Simulation summary

SCAN predicts that hexagonal MnTe has a calculated band gap of 0.51 eV. In experiments on it, the band gap is 1.27 eV.
optB88-vdW predicts that Hf₂Ti₂C₃N (space group R3m, no. 160) (at 3 GPa) has a calculated band gap of 0.00 eV.
HSE06@PBE predicts that Li₂CdZnP₂ (space group R3m, no. 160) (-1% biaxial strain in the (0001) plane) has a calculated band gap of 1.84 eV.
HSE06 predicts that PbHgTe2 (space group R-3m) has a calculated band gap of 0.00 eV.
PBE gives Sr₂TiCrO₆ (space group P4/mmm, no. 123) (-0.75% biaxial strain in the (001) plane) a calculated band gap of 0.00 eV.
PBE predicts that beta-InSe (space group P6₃/mmc, no. 194) has a calculated band gap of 0.35 eV. As measured, it has a band gap of 1.34 eV (as the energy of the lowest free exciton, at 17 K, by optical absorption, on a single crystal).
PBE0@PBE predicts that Rb2AgPO4 (space group P21/m) (at 3 GPa) has a calculated band gap of 4.96 eV.
PBE gives BaSrCrO₃ (space group Imm2, no. 44) (at 3 GPa) a calculated band gap of 0.00 eV.
HSE06@PBE gives Ca₃SnI₈ (space group P3m1, no. 156) (+0.5% biaxial strain in the (0001) plane) a calculated band gap of 2.72 eV.
r2SCAN0 gives GaTiTaO6 (space group P42nm) a calculated band gap of 4.52 eV.
vdW-DF-C09 gives GeSi₄C₅ (space group I4̄m2, no. 119) (on the lattice of SnSi4C5) a calculated band gap of 1.33 eV.
GW (G0W0@PBE) gives SnSi2Ge3 (space group Imm2) (+1% uniaxial strain along [001]) a calculated band gap of 0.68 eV.
HSE06 predicts that TiZrS4 (space group P3m1) (+0.75% uniaxial strain along [11-20]) has a calculated band gap of 0.98 eV.
HSE06@PBE gives Na₄Ag₄Se₂TeS (space group I4mm, no. 107) a calculated band gap of 1.14 eV.
GW (G0W0@PBE) gives GaAlN₂O₈ (space group C2, no. 5) (+1.6% biaxial strain in the (001) plane) a calculated band gap of 6.94 eV.
PBEsol gives GaSb (space group I4̄m2, no. 119) (-2.25% uniaxial strain along [110]) a calculated band gap of 0.00 eV. Measurements on unstrained GaSb (zincblende, F-43m) find a band gap of 0.73 eV (300 K).
PBEsol predicts that In3GaSbAs3 (space group Pmm2) (+1% biaxial strain in the (001) plane) has a calculated band gap of 0.00 eV.
PBE predicts that InScNP (space group P3m1, no. 156) (on the lattice of InScNAs) has a calculated band gap of 0.84 eV.
GFN1-xTB (tight binding) gives SnSi4CGe4 (space group Cm) (+1.6% biaxial strain in the (001) plane) a calculated band gap of 0.00 eV.
GW (G0W0@PBE) predicts that ScAlN₂ (space group R3̄m, no. 166) has a calculated band gap of 1.90 eV.
HSE03 predicts that Ge3Si3N8 (space group P-6) has a calculated band gap of 4.28 eV.
WC gives NaAgCl₂ (space group P3̄m1, no. 164) (-2.25% biaxial strain in the (0001) plane) a calculated band gap of 1.51 eV.
LDA gives ZrCl₄ (space group P2/c, no. 13) (+2.4% shear strain between [001] and [010]) a calculated band gap of 3.23 eV.
r2SCAN gives BaSrNiWO6 (space group F-43m) (-0.8% uniaxial strain along [001]) a calculated band gap of 2.43 eV.